Calculated properties

Q: What does hybrid DFT (HSE06) give for the (110) surface plane of chalcopyrite-type CuPN$_2$ (9.3 Å thick layer)?
A: The ionization potential is 6.58 eV.

Task: estimate the PBE+D3(BJ) result for a sheet of InTe in P-6m2 (1 layer).
Answer: ionization potential 5.46 eV

Task: estimate the DFT (PBE) result for a nanosheet of Bi1 Br6 Sb1.
Answer: ionization potential 6.88 eV

Task: estimate the PW91 result for the (001) surface plane of S2 Si1 in Pa-3 (8.5 Å thick layer) (remark: doubtful: the cells may differ in a second way, such as a distortion that only some of them made, so their differences needn't come from the stated change).
Answer: ionization potential 5.18 eV

Task: estimate the DFT (LDA) result for a sheet of β-GaSe in P63/mmc (2 layers).
Answer: ionization potential 5.65 eV
As measured, GaSe (phase not stated) has an ionisation energy of 5.4 eV.

Task: estimate the DFT (PBEsol) result for a nanosheet of Cl3 Fe1 in P312 (1L).
Answer: ionization potential 7.10 eV

Task: estimate the PBE0@PBE result for the (110) surface plane of cubic GaN (7.9 Å thick layer).
Answer: ionization potential 6.97 eV
In the lab, GaN (P63mc) shows an ionisation energy of 7.5 eV (p-type; sum of electron affinity and band gap).

Task: estimate the DFT (PBE) result for the (11-20) surface plane of Al1 As1 In1 P1 in R3m (8.2 Å thick layer).
Answer: ionization potential 5.46 eV

Q: What does DFT (PBEsol) give for the (10-10) surface of wurtzite CdSe in P63mc (7.6 Å film)?
A: The ionization potential is 5.75 eV.
Experiment gives CdSe (P63mc) an ionisation energy of 6.6 eV (photoemission threshold).

Task: estimate the DFT (PBE) result for the (001) surface plane of reidite (ZrSiO$_4$) (5.2 Å thick layer).
Answer: ionization potential 7.44 eV

Q: What does DFT (r2SCAN) give for the (001) surface plane of Bi1 Ga1 Ru2 in P2$_1$ (5.1 Å thick layer)?
A: The ionization potential is 4.13 eV.

Q: What does DFT (PBE) give for a nanosheet of Al3 Ga1 S1 Se1 Te2 (remark: doubtful)?
A: The ionization potential is 5.67 eV.

Task: estimate the DFT (LDA) result for the (11-20) surface plane of h-MgO (8.8 Å thick layer).
Answer: ionization potential 5.47 eV
Experiment gives MgO (Fm-3m) an ionisation energy of 9.1 eV (UPS).

Q: What does revPBE give for a nanosheet of As1 Ge3 P2 (remark: doubtful)?
A: The ionization potential is 5.40 eV.

Q: What does SCAN give for a sheet of GeSe?
A: The ionization potential is 4.32 eV.

Task: estimate the DFT (LDA) result for the (100) surface of SnO2 in P42/nmc (14.4 Å film).
Answer: ionization potential 6.97 eV
Experiment gives SnO2 (P42/mnm) an ionisation energy of 8.6 eV.